First-principles data

GeSi4C4Sn (I-4), +0.75% uniaxial deformation along [001] / vdW-DF2 / average volume per atom 14.1 Å^3/atom
V3C2N (Immm) / HISS / average volume per atom 8.5 Å^3/atom
Zn2PdTa3 (P4/mmm) / DFT-r2SCAN / average volume per atom 15.8 Å^3/atom
kesterite-type SnZnCu2Se4, under 1.5 GPa pressure / PET-OMAD-S (machine-learned potential) / average volume per atom 22.1 Å^3/atom [measured: SnZnCu2Se4 (I-42m) at ambient pressure: volume = 22.93 Å³/atom (diffraction)]
Hf4CN3 (Cmmm) / PET-OMAD-S (machine-learned potential) / average volume per atom 11.6 Å^3/atom
InAl2Rh3 (P4/mmm) / DFT-r2SCAN / average volume per atom 14.3 Å^3/atom
B19′ TiNi, +1% uniaxial deformation along [100] / DFT-PBEsol / average volume per atom 13.3 Å^3/atom [measured: unstrained TiNi (P21/m): volume = 13.70 Å³/atom (diffraction)]
RbGaSbH (P3m1) / WC / average volume per atom 25.7 Å^3/atom
Al2W2SO7 (Imm2) / PET-OMAD-S (machine-learned potential) / average volume per atom 11.1 Å^3/atom
Cu2Sc2Ba3O5S2 (I4/mmm) / MACE-MPA-0 (machine-learned potential) / average volume per atom 17.0 Å^3/atom
AlIn3As2P2 (P3m1) / DFT-HSE06 / average volume per atom 25.6 Å^3/atom
VHf3N4 (Pmmm) / DFT-HSE06 / average volume per atom 11.2 Å^3/atom
PdSe2 (Pnnm) / PET-MAD-S 1.6 (machine-learned potential) / average volume per atom 21.0 Å^3/atom [measured: PdSe2 (Pbca): volume = 21.20 Å³/atom (diffraction)]
Sc2Se3 (P21/m) / DFT-PBEsol / average volume per atom 23.7 Å^3/atom
LaTi2Ir3 (P4/mmm) / SevenNet-l3i5 (machine-learned potential) / average volume per atom 17.6 Å^3/atom
FeLaGe3 (I4mm) / DFT-r2SCAN / average volume per atom 18.8 Å^3/atom [measured: volume = 19.01 Å³/atom (295 K, diffraction)]
Mg4ZnCdS6 (C2/m) / vdW-DF2 / average volume per atom 19.3 Å^3/atom
Zn2Li2AsP (Cm) / vdW-DF2 / average volume per atom 18.0 Å^3/atom
Al5Cu (P-62m) / DFT-HSE06 / average volume per atom 15.6 Å^3/atom
Al4AsSb3 (P-4m2) / DFT-r2SCAN / average volume per atom 27.8 Å^3/atom
SnNi2Er2 (Immm) / DFT-PBEsol (remark: not the ground state) / average volume per atom 19.1 Å^3/atom
MoRb2F4Br2 (I4/mmm) / DFT-r2SCAN / average volume per atom 23.8 Å^3/atom
BiNa2LiCl6 (R3) / SevenNet-0+D3(BJ) (machine-learned potential) / average volume per atom 24.6 Å^3/atom
1T-NbSe2 (P-3m1) / GFN1-xTB (tight binding) / average volume per atom 17.3 Å^3/atom [measured: NbSe2 (P-6m2): volume = 22.24 Å³/atom (diffraction)]